Computed values

| crystal | space group | system | theory | remark | result | experimental value |
|---|---|---|---|---|---|---|
| TaAs | I41md, #109 | +1.5% biaxial strain in the (110) plane | PBEsol | - | V/N 17.5 Å³/atom | - |
| YLuTaNbO8 | P2, #3 | - | MACE-MPA-0 (machine-learned potential) | - | lowest zone-center optical phonon frequency (negative if imaginary) 88.78 1/cm | - |
| CdSn3S4 | P4mm, #99 | - | rev-vdW-DF2 | - | V/N 24.8 Å³/atom | - |
| NbRu | P4/mmm | +2.4% uniaxial strain along [110], other dimensions held | PBEsol | - | average nearest-neighbour interatomic distance 2.724 Å; shortest Ru nearest-neighbour distance 2.724 Å; longest Ru bond length in the first coordination shell 3.367 Å | - |
| LuMn4Al8 | I4/mmm, #139 | - | PBE | - | formation energy from the elements -0.32 eV per atom | - |
| KAlRu2O6 | Imm2 | +0.5% biaxial strain in the (001) plane | WC | doubtful: the average over energy may be far from the value at the Fermi level itself, and can even change the other way | average DOS within approximately ±0.2 eV of the Fermi level 0.611 states/eV per atom | - |
| wurtzite AlN | P63mc, #186 | -0.5% biaxial strain in the (0001) plane | MEAM (force field) | without LO-TO splitting | highest-frequency Γ mode without LO–TO splitting 813 1/cm | AlN (F-43m): highest zone-centre phonon 646 cm⁻¹ (film, infrared spectroscopic ellipsometry) |
| HfS2 | - | isolated sheet, -2% uniaxial strain along a shortest lattice vector | RPBE | - | ionization energy 6.30 eV | - |
| MgLu2Al | Fm-3m, #225 | - | PBEsol | - | C44 70.25 GPa; Poisson's ratio (Hill) 0.239; longitudinal wave velocity of the polycrystalline aggregate 3.942 km/s; S-wave velocity of the polycrystalline material 2.308 km/s; elastic-constant Debye temperature TD 270.4 K | - |
| theta-TaN | P-6m2, #187 | - | r2SCAN | - | V/N 10.8 Å³/atom | volume 10.78 Å³/atom (diffraction) |
| PbSn3S4 | R-3m, #166 | at 6 GPa | PBE | - | ΔV/V0 -8.838 % | - |
| BaSrHf2O6 | P4/mmm, #123 | +3% biaxial strain in the (001) plane, other dimensions held | PBEsol | - | total energy per atom referenced to zero strain 30.59 meV atom⁻¹; average in-plane normal stress (+ tensile, − compressive) 11.10 GPa | - |
| spinel Y2CdS4 | Fd-3m | +1% biaxial strain in the (001) plane | PBEsol | - | V/N 24.8 Å³/atom | - |
| InAlPAs | P3m1 | -0.5% biaxial strain in the (0001) plane | SevenNet-0+D3(BJ) (machine-learned potential) | - | V/N 23.9 Å³/atom | - |
| Sn2ZrTiO6 | P4mm, #99 | - | r2SCAN | - | calculated VBM–CBM gap 1.91 eV | - |
| WRu3O8 | C2/m, #12 | -3% biaxial strain in the (010) plane | PBEsol | - | V/N 10.6 Å³/atom | - |
| Ni4N | Pm-3m, #221 | - | r2SCAN | - | average DOS within approximately ±0.2 eV of the Fermi level 1.407 states/eV per atom; spin polarization near EF -72.84 %; highest spin magnetic moment among all atomic sites 0.822 Bohr magnetons | - |
| Zr4CrC2N3 | I4/mmm, #139 | on the lattice of Zr4TiC2N3 | r2SCAN | - | spin polarization near EF 6.61 % | - |
| Rb2PtS2 | Immm, #71 | -2.4% uniaxial strain along [100] | PBE | - | longest Rb bond length in the first coordination shell 4.289 Å; mean ε_trans 0.659 % | - |
| alpha-MoO3 | - | +1.8% shear strain between [010] and [100] | rev-vdW-DF2 | - | average nearest-neighbour interatomic distance 1.768 Å; shortest Mo nearest-neighbour distance 1.684 Å; longest Mo bond length in the first coordination shell 1.954 Å | - |
| Cr5P4I4 | P3m1, #156 | +3% biaxial strain in the (0001) plane | PBEsol | - | strain perpendicular to the (0001) plane -2.139 % | - |
| Sr10Ge3Si3 | F222, #22 | - | PBE | doubtful: it includes the strain energy of another functional's geometry | formation energy from the elements -0.59 eV per atom | - |
| rock-salt AgCl | - | -0.5% biaxial strain in the (001) plane | LDA | - | orientationally averaged effective hole mass (harmonic average) 0.589 mₑ; total energy per atom referenced to zero strain 0.336 meV atom⁻¹; average in-plane normal stress (+ tensile, − compressive) -0.512 GPa | - |
| Sc2GaAlO6 | Cm | +3.6% biaxial strain in the (100) plane | PBEsol | - | longest O bond length in the first coordination shell 2.199 Å; strain perpendicular to the (100) plane -3.092 % | - |
| hexagonal Li3P | P63/mmc, #194 | - | GW (G0W0 from PBEsol) | - | calculated VBM–CBM gap 1.47 eV | - |
| IrCoNiSi6 | I4mm, #107 | - | RPBE | doubtful: it includes the strain energy of another functional's geometry | formation energy from the elements -0.39 eV per atom | - |
| Cd2SSe | P3m1, #156 | - | optB88-vdW | doubtful: the differences between the cells may be largely numerical noise or rounding | CBM effective mass 0.08 mₑ | - |
| CoCrS2Br2 | - | sheet | revPBE | - | highest spin magnetic moment among all atomic sites 2.762 Bohr magnetons | - |
| VTaSe4 | P-6m2 | -1.6% biaxial strain in the (0001) plane | PBE+D3(BJ) | - | average DOS within approximately ±0.2 eV of the Fermi level 0.631 states/eV per atom; spin polarization near EF -18.61 %; highest spin magnetic moment among all atomic sites 0.786 Bohr magnetons; total energy per atom referenced to zero strain 6.837 meV atom⁻¹; average in-plane normal stress (+ tensile, − compressive) -3.361 GPa | - |
| HfTiO4 | Pmc21 | -1.5% biaxial strain in the (100) plane | PBEsol | - | orientationally averaged effective hole mass (harmonic average) 4.289 mₑ; total energy per atom referenced to zero strain 1.666 meV atom⁻¹; average in-plane normal stress (+ tensile, − compressive) -0.817 GPa | - |
| Mo3Zr2N5 | R-3m, #166 | - | WC | - | average DOS within approximately ±0.2 eV of the Fermi level 0.510 states/eV per atom | - |
| BC8 Ge | - | - | PBEsol | - | lowest zone-center optical phonon frequency (negative if imaginary) 72.16 1/cm | - |